Calculated properties

Experiment gives unstrained MoP (P-6m2) a volume of 14.35 Å³/atom (diffraction). DFT-LDA gives WC-type molybdenum phosphide (+1.5% biaxial strain in the (11-20) plane) a cell volume per atom of 14.2 Å3/atom.
GGA-PBEsol predicts that rhombohedral AuPt (R-3m, No. 166) has a cell volume per atom of 15.9 Å3/atom.
In experiments on Li3As (P63/mmc), the volume is 16.27 Å³/atom (diffraction). DFT-LDA gives cubic Li$_3$As (lithium arsenide) (Pm-3n, No. 223) a cell volume per atom of 13.9 Å3/atom.
MACE-MPA-0 (machine-learned potential) predicts that Sc5InN6 (P2/m) has a cell volume per atom of 11.7 Å3/atom.
r2SCAN+SOC predicts that tetragonal Pt$_4$Ta (I4/m, No. 87) has a cell volume per atom of 15.5 Å3/atom.
In the lab, PtTe (R-3m) shows a volume of 22.65 Å³/atom (diffraction). r2SCAN+rVV10 gives rhombohedral PtTe (R-3m, No. 166) a cell volume per atom of 22.9 Å3/atom.
MACE-MPA-0 (machine-learned potential) predicts that rhombohedral AgBaPdZn (R3m, No. 160) has a cell volume per atom of 25.6 Å3/atom.
HSEsol gives monoclinic Pb$_2$S$_6$Sn$_3$Zn (C2/m, No. 12) a cell volume per atom of 23.4 Å3/atom.
r2SCAN meta-GGA predicts that PbAg2SiSTe3 (Cm) has a cell volume per atom of 29.7 Å3/atom.
GGA-PBEsol gives monoclinic AuCuK$_2$Se$_2$ (C2/m, No. 12) a cell volume per atom of 30.8 Å3/atom.
In experiments on SiO2 (P3121), the volume is 12.62 Å³/atom (diffraction). non-SCC DFTB (tight binding) gives beta-cristobalite silicon dioxide (I-42d, No. 122) a cell volume per atom of 14.1 Å3/atom.
TPSS predicts that rhombohedral AlGaNP (R3m, No. 160) (at 6 GPa) has a cell volume per atom of 15.0 Å3/atom.
GGA-PBEsol gives tetragonal TiZnZr$_2$ (P4$_2$/mmc, No. 131) a cell volume per atom of 18.5 Å3/atom.
HSE06 hybrid DFT predicts that PdPbF6 (R-3) (-2% biaxial strain in the (0001) plane) (remark: doubtful: it relaxed to a cell whose proportions differ from the given one's by over 8%) has a cell volume per atom of 17.7 Å3/atom.
vdW-DF3-opt1 gives monoclinic CaMg$_3$Se$_4$ (Cm, No. 8) (-2.4% uniaxial strain along [010]) a cell volume per atom of 27.8 Å3/atom.
Stillinger-Weber (force field) predicts that rhombohedral ordered CdS$_{0.5}$Se$_{0.5}$ (R3m, No. 160) (-3% biaxial strain in the (0001) plane) has a cell volume per atom of 25.1 Å3/atom.
As measured, unstrained IrNb3 (Pm-3n) has a volume of 16.92 Å³/atom (diffraction). r2SCAN+SOC gives cubic IrNb$_3$ (Pm-3n, No. 223) (+0.5% biaxial strain in the (001) plane) a cell volume per atom of 17.2 Å3/atom.
optB88-vdW gives tetragonal AgBaGa$_3$ (I4mm, No. 107) (+2.4% biaxial strain in the (001) plane) a cell volume per atom of 24.6 Å3/atom.
DFT-LDA predicts that tetragonal BiInO$_2$Sc (I4mm, No. 107) has a cell volume per atom of 17.5 Å3/atom.
PET-OMAD-S+D3(BJ) (machine-learned potential) gives MgLa2SnO6 (R-3) (+1.6% uniaxial strain along [0001]) a cell volume per atom of 12.9 Å3/atom.
SOGGA predicts that tetragonal GeN$_2$Na$_2$ (I4/mmm, No. 139) (-0.75% biaxial strain in the (100) plane) has a cell volume per atom of 15.9 Å3/atom.
r2SCAN+SOC predicts that Sr2Mg2Au2Si3Ge (C2) has a cell volume per atom of 20.7 Å3/atom.
HSE06 hybrid DFT gives trigonal H$_2$In$_2$Sr (P-3m1, No. 164) a cell volume per atom of 19.7 Å3/atom.
Measurements on unstrained BP (F-43m) find a volume of 11.68 Å³/atom (diffraction). PET-OMat-S+D3(BJ) (machine-learned potential) gives wurtzite BP (P63mc) (+2% uniaxial strain along [11-20]) a cell volume per atom of 11.6 Å3/atom.